We ran r²SCAN+rVV10 on Cs3AuCl in P21/m, monoclinic and found that its average volume per atom is 54 Å3/atom.
We ran r2SCAN on La6In2C in Fm-3m and found that its average volume per atom is 31 Å3/atom.
We ran r²SCAN+rVV10 on Ba8PtS3I4 in R-3m, rhombohedral and found that its average volume per atom is 38 Å3/atom.
We ran r2SCAN on MoO2 in P-421m, tetragonal and found that its average volume per atom is 11 Å3/atom. Experimentally, MoO2 (P21/c) has a volume of 10.96 Å³/atom (diffraction).
We ran r²SCANh on tenorite (CuO) and found that its average volume per atom is 11 Å3/atom. In the lab, it shows a volume of 10.13 Å³/atom (diffraction).
When RuVSe4 in P1, triclinic is calculated with r²SCAN+rVV10, the average volume per atom is 20 Å3/atom.
We ran r²SCAN+rVV10 on Ba3O2Cl in C2/m and found that its average volume per atom is 32 Å3/atom.
We ran r²SCAN+U on AcNiIrO6 in P312, trigonal and found that its average volume per atom is 14 Å3/atom.
When ordered Ba2As0.5P0.5 in P4/mmm, tetragonal is calculated with r²SCAN+rVV10, the average volume per atom is 38 Å3/atom.
We ran r²SCAN+D4 on hcp Tb in P63/mmc, hexagonal and found that its average volume per atom is 32 Å3/atom. Measurements on it find a volume of 31.97 Å³/atom (diffraction).
We ran r2SCAN on BiU2O2 in I4/mmm, tetragonal and found that its average volume per atom is 20 Å3/atom.
When BaSr3 in Immm is calculated with r2SCAN, the average volume per atom is 59 Å3/atom.
When LaNbSi in P4/nmm is calculated with r2SCAN, the average volume per atom is 23 Å3/atom.
We ran r2SCAN on Sc4MgC2Se in P-6m2, hexagonal and found that its average volume per atom is 18 Å3/atom.
When FeMo2O8(O2) in P-1 is calculated with r²SCAN+rVV10, the average volume per atom is 13 Å3/atom. In the lab, FeMo2O8(O2) (P-1) shows a volume of 14.58 Å³/atom (diffraction).
When CsSrNpBr6 in Cc, monoclinic is calculated with r²SCAN+rVV10, the average volume per atom is 37 Å3/atom.
We ran r²SCAN+U on Na3Co2PdO6 in C2, monoclinic and found that its average volume per atom is 10 Å3/atom.
When CeGeOS2 in P21/m, monoclinic is calculated with r2SCAN, the average volume per atom is 18 Å3/atom.
We ran revTPSS on skutterudite IrSb3 and found that its average volume per atom is 25 Å3/atom. When it is measured, the volume is 24.76 Å³/atom (diffraction).
When CaFeCl6 in C2/c, monoclinic is calculated with r²SCAN+U+rVV10, the average volume per atom is 25 Å3/atom.
When LiAgCoF6 in C2/c, monoclinic is calculated with r²SCAN+U, the average volume per atom is 12 Å3/atom.
When pyrochlore Cd2Re2O7 is calculated with optB86b-vdW, the average volume per atom is 12 Å3/atom. Measurements on it find a volume of 12.13 Å³/atom (diffraction).
We ran LDA on Fe2(SeO3)3 in P63/m and found that its average volume per atom is 12 Å3/atom. As measured, Fe2(SeO3)3 (P63/m) has a volume of 14.04 Å³/atom (293 K, diffraction).
When Fe3Ga2 in C2/m is calculated with r2SCAN, the average volume per atom is 13 Å3/atom.